Computed values

WC run on B1 scandium nitride, +0.5% uniaxial strain along [001] finished: volume = 11 Å³/atom; vs observed: unstrained ScN (Fm-3m): volume = 10.94 Å³/atom (diffraction)
WC run on cubic lanthanum aluminate, +3% uniaxial strain along [001], other dimensions held finished: energy relative to the unstrained cell = 9.921 meV/atom, uniaxial stress, positive in tension = 9.481 GPa
DFT-PBEsol run on hcp La (P63/mmc), +1.6% biaxial strain in the (0001) plane finished: volume = 35 Å³/atom; vs observed: unstrained La (Fm-3m): volume = 37.13 Å³/atom (diffraction)
vdW-DF-cx run on titanium platinum nickel silicide (Ti4PtNi3Si4) (#6) (remark: doubtful: the average over energy may be far from the value at the Fermi level itself, and can even change the other way) finished: density of states within about 0.4 eV of the Fermi level = 0.512 states/eV per atom
DFT-PBEsol run on ruthenium cobalt nickel silicide (RuCoNiSi6) (#156) (remark: doubtful: it includes the strain energy of another functional's geometry) finished: formation energy = -0.5 eV/atom
DFT-PBEsol run on tungsten molybdenum boride (WMoB4) (#166) finished: calculated band gap = 0.0 eV
DFT-PBE run on iron tin lead silicide (Fe6SnPb2Si3) (#156) finished: density of states within about 0.4 eV of the Fermi level = 0.997 states/eV per atom, spin polarisation near the Fermi level = -49.12 %, largest spin moment on one atom = 1.350 μB
PET-OMat-S (machine-learned potential) run on intermetallic Ca3Pb (#221), -2% biaxial strain in the (110) plane finished: energy relative to the unstrained cell = 4.838 meV/atom, mean in-plane stress, positive in tension = -1.215 GPa
SevenNet-l3i5 (machine-learned potential) run on tantalum niobium carbide (Ta3NbC4) (#47) finished: volume = 11 Å³/atom
revTPSS run on Sn3Ge8C (#6) finished: calculated band gap = 0.0 eV
optB88-vdW run on rock-salt ZrN (Fm-3m) finished: volume = 12 Å³/atom; vs observed: volume = 11.99 Å³/atom (diffraction)
DFT-PBE run on intermetallic WMo3 (#123) finished: density of states within about 0.2 eV of the Fermi level = 0.585 states/eV per atom, shear modulus (Hill average) = 129.2 GPa, Young's modulus (Hill average) = 335.3 GPa, elastic constant C11 = 441.7 GPa, elastic constant C12 = 214.4 GPa, elastic constant C13 = 170.6 GPa
DFT-PBEsol run on hcp Sc (P63/mmc) finished: density of states within about 0.2 eV of the Fermi level = 1.921 states/eV per atom, mean Fermi velocity = 2.437 10⁵ m/s
GLLB-SC run on K6Si2O7 (#14), at 16 GPa finished: calculated smallest direct gap = 9.016 eV
DFT-PBE run on lanthanum iron aluminum oxide (La3FeAl2O9) (#123), +1.5% uniaxial strain along [001] finished: calculated band gap = 0.0 eV
PET-OMat-S (machine-learned potential) run on hcp silver (#194), -3% biaxial strain in the (0001) plane finished: energy relative to the unstrained cell = 15.84 meV/atom, mean in-plane stress, positive in tension = -5.363 GPa
PW91 run on sodium fluoride (#221) finished: calculated smallest direct gap = 6.100 eV; vs observed: NaF (Fm-3m): optical gap = 10.6 eV (lowest absorption peak)
PET-OMat-S (machine-learned potential) run on gallium aluminum arsenide (Ga3Al2As5) (#160) (remark: without LO-TO splitting) finished: highest zone-center phonon frequency = 366 cm-1
DFT-PBEsol run on LiHg3 (P63/mmc), +3.6% biaxial strain in the (0001) plane (remark: doubtful) finished: energy relative to the unstrained cell = 6.383 meV/atom
rigid-ion Morse (force field) run on SnSiO4 (#216) finished: bulk modulus = 98 GPa
rSCAN run on nickel disilicide (#225), +2% biaxial strain in the (111) plane (remark: doubtful) finished: energy relative to the unstrained cell = 9.605 meV/atom
DFT (LDA) run on InAlPBi (#6) finished: mean distance from the Bi site to its 4 nearest neighbours = 2.742 Å
DFT-PBEsol run on NaBaCeAsO6 (#216), -1.5% biaxial strain in the (001) plane finished: lowest optical phonon at the zone centre (negative if imaginary) = -70.84 cm⁻¹, mean electronic relative permittivity = 5.009, long-wavelength refractive index (mean over directions) = 2.238
DFT-PBE run on praseodymium titanium oxide (PrTiO3) (#167), -2% biaxial strain in the (0001) plane finished: density of states within about 0.2 eV of the Fermi level = 1.083 states/eV per atom, spin polarisation near the Fermi level = 72.77 %, largest spin moment on one atom = 2.179 μB, energy relative to the unstrained cell = 9.845 meV/atom, mean in-plane stress, positive in tension = -6.419 GPa; vs observed: unstrained PrTiO3 (phase not stated): ordered moment = 1.35 μB (for Pr, 7 K, neutron diffraction)